DFT results

revPBE+D3(BJ) gives SiC (Pnnm) a cell volume per atom of 11 Å³/atom. Experimentally, SiC (R3m) has a volume of 10.33 Å³/atom (diffraction).
DFT (PBEsol) gives Pb2SnHgTe4 (Imm2) a cell volume per atom of 31 Å³/atom.
r2SCAN+D3(BJ)-ATM predicts that Ta2SbAsS10 (Pm) (at 10 GPa) has a cell volume per atom of 18 Å³/atom.
SevenNet-0 (machine-learned potential) gives Mg4HfTiO8 (P2221) a cell volume per atom of 12 Å³/atom.
PBE+U gives weberite-type Ag2NiAlF7 a calculated band gap on the k-point mesh, which may exceed the true gap (0 if below 0.1 eV) of 1.90 eV.
PBE+D3(BJ) gives CuPt-ordered InGaP2 (R3m) ((0001) in-plane biaxial strain of -1.5%) (remark: without LO-TO splitting) an ω_max(Γ) of 363 cm^-1. As measured, unstrained InGaP2 (alloy, F-43m) has a highest zone-centre phonon of 372 cm⁻¹ (infrared transmission).
DFT (PBEsol) predicts that SrCa6Cd (P4/mmm) has a unit cell dimension a of 5.615 Å, a c-axis lattice parameter of 9.523 Å, a density of 2.436 g cm⁻³, a mean nearest-neighbour (NN) spacing of 3.575 Å, a smallest first-neighbour distance of cadmium of 3.458 Å and a largest Cd–ligand distance in the first coordination shell of 3.458 Å.
PBE+U predicts that La3Mn5SnO14 (P321) has a unit cell dimension a of 8.293 Å and a c-axis lattice parameter of 5.435 Å.
DFT (PBE) predicts that Na4CdTl3 (P-4m2) (-3% biaxial strain in the (100) plane) has a cell volume per atom of 26 Å³/atom.
DFT-LDA gives CaIn (I4/mmm) a formation energy of -0.6 eV/atom.
PET-OMat-S (machine-learned potential) predicts that an atomically thin sheet of GaS has a formation energy of -0.6 eV/atom.
DFT-LDA gives TiWN (Cm) a formation energy of -1.2 eV/atom.